First-principles data

r²SCAN run on Cu3PTe4 [I-42m], +2% biaxial strain in the (100) plane finished: mean atomic volume = 26.0 Å³ per atom
GGA-PBEsol run on cadmium mercury sulfide (Cd2HgS3) [Imm2, #44], -2.25% (001) biaxial strain finished: mean atomic volume = 24.6 Å³ per atom
PET-OMat-S (machine-learned potential) run on HfTa3C4 [C2/m], -2% biaxial strain in the (100) plane finished: mean atomic volume = 11.2 Å³ per atom
rev-vdW-DF2 run on IPPbSr [R3m, #160] finished: mean atomic volume = 33.1 Å³ per atom
PBE+D3(BJ) run on IPW [P-6m2, #187], at 1 GPa finished: mean atomic volume = 19.3 Å³ per atom
LDA run on wurtzite gallium mononitride, at 3 GPa finished: mean atomic volume = 11.1 Å³ per atom [lab value: GaN (P63mc) at ambient pressure: volume = 11.52 Å³/atom (diffraction)]
r²SCAN run on CGeO8Si2 [C2, #5] finished: mean atomic volume = 11.7 Å³ per atom
PET-OMat-S (machine-learned potential) run on lithium tantalum niobium oxide (Li2TaNbO6) [R-3, #148], +1% (0001) biaxial strain finished: mean atomic volume = 11.1 Å³ per atom
PET-MAD-S 1.6 (machine-learned potential) run on willemite-II Si3N4 [I-43d] finished: mean atomic volume = 9.6 Å³ per atom [lab value: Si3N4 (P63/m): volume = 10.42 Å³/atom (diffraction)]
GGA-PBEsol run on cadmium mercury sulfide (CdHgS2) [P-4m2, #115] finished: mean atomic volume = 25.1 Å³ per atom
LDA run on Cd3ZnTe4 [Cm], +3% biaxial strain in the (001) plane finished: mean atomic volume = 32.8 Å³ per atom
WC run on NiAs-type aluminum monophosphide finished: mean atomic volume = 16.0 Å³ per atom
GGA-PBE run on potassium lanthanum tin oxide (KLaSn2O6) [P4/mmm, #123] finished: mean atomic volume = 13.9 Å³ per atom
PET-OMat-S (machine-learned potential) run on indium gallium aluminum antimonide (InGaAlSb3) [Imm2, #44] finished: mean atomic volume = 32.2 Å³ per atom
SevenNet-0+D3(BJ) (machine-learned potential) run on Ti2N2O [Cmc21] finished: mean atomic volume = 15.3 Å³ per atom
r²SCAN+rVV10 run on Al3AsP2 [P3m1, #156] finished: mean atomic volume = 21.1 Å³ per atom
GGA-PBEsol run on titanium nickel germanide (TiNiGe2) [Pmn2_1, #31], -2.25% [100] uniaxial strain finished: mean atomic volume = 14.3 Å³ per atom
PET-OMat-S (machine-learned potential) run on intermetallic PtCuAl3 [P3m1, #156] finished: mean atomic volume = 15.7 Å³ per atom
GGA-PBE run on bcc metallic silver finished: mean atomic volume = 18.0 Å³ per atom [lab value: Ag (Fm-3m): volume = 17.06 Å³/atom (diffraction)]
GGA-PBEsol run on Ru5Rh3 [Im-3m] finished: mean atomic volume = 13.8 Å³ per atom
rigid-ion Morse (force field) run on magnesium zinc oxide (Mg3ZnO4) [R3m, #160], -1% (0001) biaxial strain finished: mean atomic volume = 9.3 Å³ per atom
GGA-PBE run on TiVO3 [R3c] finished: mean atomic volume = 10.3 Å³ per atom
GGA-PBEsol run on intermetallic Ni2AuIn3 [Cccm, #66], at 5 GPa finished: mean atomic volume = 17.8 Å³ per atom
r²SCAN run on tantalum niobium chromium nitride (TaNb4CrN6) [P3m1, #156], +1.6% [11-20] uniaxial strain finished: mean atomic volume = 10.5 Å³ per atom